DFT (r2SCAN) predicts that Fe1 Ge2 Hf2 in C2/m, #12 has a bulk modulus of 146 GPa.
DFT (r2SCAN) gives Ru1 V2 in I4/mmm, #139 a net magnetic moment of 0.0 μB per atom.
r²SCAN+U predicts that Ca3 In1 O32 P8 V4 in Cm, #8 (remark: the magnetic order is undecided) has a net magnetic moment of 0.1 μB per atom.
DFT (r2SCAN) gives Zr6PdZn in Pm-3 a bulk modulus of 108 GPa.
DFT (r2SCAN) predicts that Ti3Re2Cd in P4/mmm has a volume of 16 Å³ per atom.
the study of a defect in HSE06 (with r²SCAN+rVV10's lattice and size correction) gives interstitial H in InGa7Sb8 in F-43m a defect's donor level by HSE06, below the conduction-band bottom of 0.11 eV, a defect's acceptor level by HSE06, above the valence-band top of 0.50 eV, a defect's deepest level by HSE06, from the nearer band edge of 0.11 eV and a formation energy of interstitial H⁺ at the valence-band top, from H2 gas, by HSE06 of 1.64 eV.
a fit to the RPA's screening (on r²SCAN's bands) predicts that Ag1 Cl4 Na1 in P21/c, #14 has an inverse range of the screening of 1.18 Å⁻¹.
r²SCAN+U+rVV10 gives Ba16 I48 Mn7 Pb1 in P-1, #2 a density of 5.08 g/cm³ and an energy above competing phases of 6 meV/atom.
r²SCAN+U gives the (110) face of Gd2 O9 W2 in P21/c, #14 a surface energy of 0.9 J/m².
DFT (r2SCAN) gives the (01-15) surface of TiV2C2 in R-3m a surface energy of 2.3 J/m².
HSE06 with spin-orbit coupling gives KBiCu2S3 in P-1 a calculated band gap of 1.2 eV.
r²SCAN+U predicts that O4 Sc1 W1 in Cmmm, #65 has a volume of 12 Å³ per atom.
r²SCAN+U predicts that zircon-type gadolinium chromate(V) has a net magnetic moment of 1.3 μB per atom. In experiments on GdCrO4 (I41/amd), the saturation moment per atom is 1.312 μB (powder, 4 K, SQUID magnetometry at 9 T).
hybrid DFT (HSE06) predicts that Tl2Mo2TeO9 in C2/c has a calculated band gap of 3.3 eV.
r²SCAN+rVV10 gives Na2Cd3Cl8 in R-3m a bulk modulus of 27 GPa.
DFT (r2SCAN) predicts that the (20-21) face of Ho1 Pd1 Sn1 in P-62m, #189 has a surface energy of 1.2 J/m².
HSE06, as a correction to r²SCAN+rVV10 gives the (001) face of indium gallium zinc oxide in P21/m, #11 an ionisation energy by HSE06 of 7.45 eV and an electron affinity by HSE06 of 4.61 eV.
HSE06 with spin-orbit coupling where it matters, over all directions gives CaFe2O4-type strontium indate (carriers: electrons) a mean electron effective mass of 0.28 electron masses.
hybrid DFT (HSE06) gives Sr8Cu16O15Se in Fmm2 a calculated band gap with spin-orbit coupling of 3.07 eV, a density of 5.49 g/cm³ and an energy above competing phases of 36 meV/atom.
DFT (r2SCAN) gives the (10-14) surface of KBa in R-3m a work function of 2.5 eV.
DFT (r2SCAN) gives InGaO3 II a volume of 12 Å³ per atom. In experiments on it, the volume is 11.42 Å³/atom (diffraction).
DFT (r2SCAN) predicts that Nb1 Pd2 Pt1 in Pmmn, #59 has a volume of 15 Å³ per atom.
DFT (r2SCAN) predicts that Cu1 Li2 P1 in P63/mmc, #194 has a bulk modulus of 65 GPa.
DFT-PBEsol predicts that Pd6Ag3Te in P21/m has a volume of 16 Å³ per atom.